DFT results

formula & symmetry & system & expt. & functional & remark & result \\
\hline
MgZnO2 & R-3m & +1% biaxial strain in the (0001) plane & - & revPBE+D3(BJ) & - & strain energy 1.768 meV per atom; average of the two in-plane principal stresses (tension taken as positive) 3.401 GPa \\
tetragonal ordered Sc0.5Al0.5N & P4/mmm, tetragonal & -1.5% (100) biaxial strain & - & GW (G₀W₀@PBE) & - & calculated Eg (direct) 1.577 eV \\
orthorhombic ordered Si0.5Ge0.5 & Ama2, orthorhombic & +3% [001]/[010] shear strain & Si0.5Ge0.5 (alloy, amorphous): optical gap = 1.43 eV (film, hydrogenated a-Si,Ge:H, about 50 at.% Ge, magnetron sputtered, Tauc plot) & rSCAN & - & calculated energy band gap 0.51 eV \\
trigonal TiTaN2 & P3m1, trigonal & +1.6% (0001) biaxial strain & - & PET-MAD-S 1.6 (machine-learned potential) & - & strain energy 5.795 meV per atom; average of the two in-plane principal stresses (tension taken as positive) 4.521 GPa \\
Ni & - & - & volume = 10.94 Å³/atom (diffraction) & DFT (LDA) & - & cell volume per atom 10.0 Å³ per atom \\
monoclinic ordered In0.75Ga0.25N & Cm, monoclinic & +2.4% equibiaxial strain in (100), other strain components zero & - & DFT-PBEsol & - & average of the two in-plane principal stresses (tension taken as positive) 7.269 GPa \\
monoclinic TaMoGe2Si2 & Cm, monoclinic & - & - & PET-OMAD-S (machine-learned potential) & - & ΔEf -0.38 eV atom⁻¹ \\
tetragonal ordered Hf0.5Zr0.5N & P4/mmm, tetragonal & +3% (100) biaxial strain & - & DFT-PBEsol & - & cell volume per atom 12.0 Å³ per atom \\
monoclinic TaSi3C4 & Cm, monoclinic & +1% (100) biaxial strain & - & DFT-PBE & - & cell volume per atom 10.9 Å³ per atom \\
fluorite-type Al2Cu & Fm-3m & started as Fm-3m & Al2Cu (I4/mcm): volume = 14.96 Å³/atom (diffraction) & MACE-MPA-0 (machine-learned potential) & - & cell volume per atom 16.2 Å³ per atom \\
orthorhombic BaTeSe & Fmmm, orthorhombic & +0.5% (010) biaxial strain & - & vdW-DF & - & cell volume per atom 39.0 Å³ per atom \\
B2 ScAg & Pm-3m, cubic & - & volume = 19.86 Å³/atom (diffraction) & PBE+D2 & - & cell volume per atom 20.3 Å³ per atom \\
CuAu-ordered Ga2PAs & P-4m2 & -3% biaxial strain in the (001) plane & - & DFT-PBEsol & - & minimum optical phonon frequency ω_min at the Γ point (imaginary modes negative) 77.41 1/cm \\
tetragonal MnFe6Pt & P4/mmm, tetragonal & - & - & DFT-PBE & - & magnetic moment per atom 2.09 μB per atom \\
monoclinic Sn3MoSe6Te2 & Pm, monoclinic & - & - & DFT-r2SCAN & - & calculated energy band gap 0.00 eV \\
tetragonal ordered Hg0.2Zn0.8S & I-4m2, tetragonal & - & - & DFT-PBEsol & - & hole eff. mass (directional harmonic avg.) 0.294 m_e \\
monoclinic LuYTa2O8 & C2, monoclinic & - & - & DFT-PBE & doubtful & electron effective mass 1.44 m_e \\
monoclinic ordered Sn0.5Ge0.5 & P2/c, monoclinic & - & - & DFT-r2SCAN & - & cell volume per atom 23.2 Å³ per atom \\
Hf3ZrS8 & P-3m1 & on the lattice of Hf3TiS8 & - & r2SCAN+rVV10 & - & hole eff. mass (directional harmonic avg.) 0.683 m_e \\
Fe7Ni & Im-3m & +3% uniaxial strain along [110] & - & DFT-PBE & - & cell volume per atom 11.7 Å³ per atom \\
tetragonal ordered CdSe0.4Te0.6 & I-4m2, tetragonal & +3.6% [110]/[001] shear strain & unstrained CdSe0.4Te0.6 (alloy): band gap = 1.32 eV (minimum of gap versus composition) & DFT-HSE06 & - & calculated energy band gap 1.36 eV \\
orthorhombic Ba4SrZr5O15 & Cmmm, orthorhombic & - & - & DFT-PBE & - & cell volume per atom 15.0 Å³ per atom \\
cubic Ni2AuGe & Fm-3m, cubic & - & - & MACE-MPA-0 (machine-learned potential) & without LO-TO splitting & top zone-centre optical mode 166 1/cm \\
ZnCuSi & P-62m & - & - & DFT-PBEsol & - & density of states N(E) averaged over approximately EF ± 0.2 eV 0.395 states/eV per atom \\